DFT results

## SnSi5 in I-4m2
QSGW results
calculated band gap: 0.9 eV

## ordered Mg0.75Cd0.25Se in Cmmm, using the Mg3ZnSe4 cell parameters
DFT (r2SCAN) results
calculated band gap: 1.3 eV

## Ti2PtSi2 in Immm
PBEsol+DMFT results
calculated band gap: 0.0 eV

## SiSSe in Ima2, at 8 GPa
DD-r2SCANH results
calculated band gap: 3.0 eV

## Ag3PS4 in Pmn21, (100) biaxial strain, ε = +1%
HISS results
calculated band gap: 2.7 eV
observed: unstrained Ag3PS4 (Pmn21): optical gap = 2.43 eV (at room temperature, by diffuse reflectance)

## InGa3NAs3 in Pm, (010) biaxial strain, ε = +2%
hybrid DFT (HSE06) results
calculated band gap: 0.0 eV

## Ba2CdGa2O6 in C2/m
BEEF-vdW results
calculated band gap: 1.7 eV

## Ti4MoWAl6 in C2/m, uniaxial strain ε = -0.8% along [010]
DFT-PBEsol results
calculated band gap: 0.0 eV